Computed values

compound, space group, case, theory, remark, result, measured
GeO6SiTi, P2, -, rigid-ion Morse (force field), -, cell volume per atom 16.6 A^3/atom, -
NiAs-type CrSb, P63/mmc, at 7.5 GPa, DFT (LDA), -, net magnetization 1.06 μ_B/atom, -
Ba2O6SnTi, P4/mmm, -, DFT (PBEsol), doubtful, directionally averaged hole effective mass (harmonic mean) 1.064 m0, -
CdPbSSe, R3m, -, AM05, -, directionally averaged hole effective mass (harmonic mean) 0.453 m0, -
tetragonal SRO, I4/mcm, +1.2% [110] uniaxial strain, MACE-MPA-0 (machine-learned potential), -, cell volume per atom 12.6 A^3/atom, unstrained SrRuO3 (Pnma): volume 12.08 Å³/atom (diffraction)
CdHgMgS3, P3m1, -, DFT (PBEsol), -, calculated density 4.950 g/cm^3; mean NN distance 2.490 angstrom; unit-cell edge length a 4.103 angstrom; unit-cell parameter c 9.973 angstrom; mean distance d_avg of the 4 nearest atoms from the S site 2.507 angstrom, -
AlAs3Ga4P2, I-4m2, -, PET-OMat-S (machine-learned potential), -, formation energy per atom -0.39 eV per atom, -
CdF4Zn, Cmmm, "-3% strain along the [100] axis, no transverse cell relaxation", GW (G0W0 from PBE), -, theoretical Eg (direct) 6.188 eV, -
sodium hydrogen selenate, P21/c, lattice fixed to that of NaHSO4, DFT (r2SCAN), -, mean NN distance 1.533 angstrom; mean distance d_avg of the 4 nearest atoms from the Se site 1.656 angstrom, -
Pr3InO, Pm-3m, -, HSEsol, -, net magnetization 1.33 μ_B/atom, -
AsClHgTl, P3m1, at 2 GPa, optB88-vdW, doubtful, average DOS within approximately ±0.2 eV of the Fermi level 0.201 states/eV per atom; mean Fermi velocity ⟨vF⟩ 8.217 10⁵ m/s, -
Au4BrN, P-43m, -, DFT (LDA), -, bulk modulus 87 GPa, -
CoCuPd, P-3m1, -, DFT (PBEsol), -, unit-cell edge length a 2.610 angstrom; unit-cell parameter c 12.54 angstrom; calculated density 10.28 g/cm^3; mean NN distance 2.550 angstrom; shortest bond length from Cu to its first coordination sphere 2.499 angstrom; longest Cu–neighbour distance in the first coordination sphere 2.636 angstrom, -
BaCaO6Ti2, P4/mmm, "+1.5% equibiaxial strain in (001), other strain components zero", rigid-ion Morse (force field), without LO-TO splitting, ω_max(Γ) 739 1/cm, -
KO12P3Sn4, R3c, -, DFT (PBEsol), -, directionally averaged hole effective mass (harmonic mean) 2.042 m0, -
cubic perovskite barium stannate, -, -, DFT (PBEsol), -, theoretical Eg (direct) 1.205 eV, "smallest direct gap 3.57 eV (cubic perovskite, single crystal, 300 K, STEM-EELS)"
C15 NaPt2, Fd-3m, -, optB88-vdW, -, formation energy per atom -0.42 eV per atom, -
zinc telluride, F-43m, -, DFT (PBE), without LO-TO splitting, ω_max(Γ) 169 1/cm, highest zone-centre phonon 176.8 cm⁻¹ (inelastic neutron scattering at room temperature)
Ge3O8Si, P2, -, DFT (r2SCAN), -, unit-cell edge length a 4.256 angstrom; unit-cell parameter b 5.260 angstrom; unit-cell parameter c 4.706 angstrom; calculated density 5.896 g/cm^3; mean NN distance 1.821 angstrom; interaxial angle β in the conventional cell 90.62 °, -
ZrS, P4/nmm, -, DFT (r2SCAN), -, average DOS within approximately ±0.2 eV of the Fermi level 0.588 states/eV per atom; mean Fermi velocity ⟨vF⟩ 5.515 10⁵ m/s, -
AlN3ScY, P3m1, -, MACE-MPA-0+D3(BJ) (machine-learned potential), without LO-TO splitting, ω_max(Γ) 668 1/cm, -
AsB3O6, C2, +1% [001] uniaxial strain, DFT (r2SCAN), -, unit-cell edge length a 6.976 angstrom; unit-cell parameter b 5.076 angstrom; unit-cell parameter c 6.343 angstrom; calculated density 3.122 g/cm^3; mean NN distance 1.410 angstrom; shortest bond length from As to its first coordination sphere 1.769 angstrom, -
AlInO6Zn3, R3m, "-3.6% strain along the [1-100] axis, no transverse cell relaxation", DFT (PBEsol), -, mean NN distance 1.931 angstrom; shortest bond length from O to its first coordination sphere 1.838 angstrom; longest O–neighbour distance in the first coordination sphere 2.164 angstrom, -
Ba, Im-3m, -, PET-OMAD-S (machine-learned potential), -, cell volume per atom 58.3 A^3/atom, "volume 62.50 Å³/atom (5 K, diffraction)"
HgMgSe2, P-4m2, lattice fixed to that of CdHgSe2, DFT (LDA), -, shear modulus (VRH average) 14.01 GPa; E_Hill 38.32 GPa; elastic tensor component C11 73.99 GPa; elastic tensor component C12 30.66 GPa; elastic tensor component C13 41.73 GPa, -
Al2N4ScY, C2/m, -, DFT (PBEsol), -, static relative permittivity 36.2, -
AgAsBr4, C2/m, -, PBE+D3, doubtful, directionally averaged hole effective mass (harmonic mean) 1.610 m0, -
CuMnTe2, P-3m1, -, PET-OMat-S (machine-learned potential), -, shear modulus (VRH average) 11.91 GPa; E_Hill 33.40 GPa; elastic tensor component C11 79.43 GPa; elastic tensor component C12 49.73 GPa; elastic tensor component C13 46.90 GPa; elastic tensor component C33 68.70 GPa, -
MoTe4Ti, P-3m1, -, optB88-vdW, doubtful: it includes the strain energy of another functional's geometry, formation energy per atom -0.39 eV per atom, -
La2S2Te, I4/mmm, at 4 GPa, HSE06@PBE, -, theoretical band gap 1.80 eV, -
LuAP, C2/m, at 6 GPa, DFT (PBE), -, unit-cell edge length a 11.18 angstrom; unit-cell parameter b 3.093 angstrom; unit-cell parameter c 6.684 angstrom; calculated density 7.389 g/cm^3; mean NN distance 1.944 angstrom; shortest bond length from O to its first coordination sphere 1.777 angstrom, "LuAlO3 (perovskite, Pnma) at ambient pressure: density 8.34 g/cm³ (single crystal)"
Cu3BrI2, Cc, -, vdW-DF, -, formation energy per atom -0.48 eV per atom, -